Calculated properties

La<sub>2</sub>Zr<sub>2</sub>O<sub>7</sub> pyrochlore, -1.6% uniaxial strain parallel to [001] by DFT-LDA -> electron effective mass 0.87 electron masses
Ti<sub>3</sub>SnSe<sub>8</sub>, nanosheet by DFT (PBEsol) -> lattice constant a 7.181 Å, mean distance to the nearest neighbour 2.563 Å, height between the outermost atoms 3.118 Å
Cu<sub>2</sub>BrI in Pmc2<sub>1</sub>, no. 26 by HSEsol -> calculated band gap 2.22 eV
BiSbO<sub>4</sub> in Cmmm, no. 65, +0.8% uniaxial strain parallel to [001] by DFT (PBE) -> volume 14.8 Å³ per atom; vs experiment: unstrained BiSbO4 (C2/c): volume 12.86 Å³/atom (293 K, diffraction)
α-AlAsO<sub>4</sub>, +3% isotropic strain within the (0001) plane by DFT (PBEsol) -> hole mass (harmonic mean over directions) 3.422 m_e, energy relative to the unstrained cell 3.632 meV/atom, mean in-plane stress, positive in tension 1.621 GPa
AlCo<sub>2</sub>Ni in P2<sub>1</sub>/m, no. 11, at the lattice parameters of IrCo<sub>2</sub>Ni by vdW-DF -> density of states within about 0.2 eV of the Fermi level 0.905 states/eV per atom, spin polarisation near the Fermi level -40.30 %, largest spin moment on one atom 1.348 μB
C3Si in P-4m2, -1% biaxial strain in the (001) plane by DFT (PBEsol) -> volume 7.8 Å³ per atom
spinel MgAl<sub>2</sub>S<sub>4</sub> by PET-OMat-S (machine-learned potential) (remark: without LO-TO splitting) -> highest zone-center phonon 413 cm⁻¹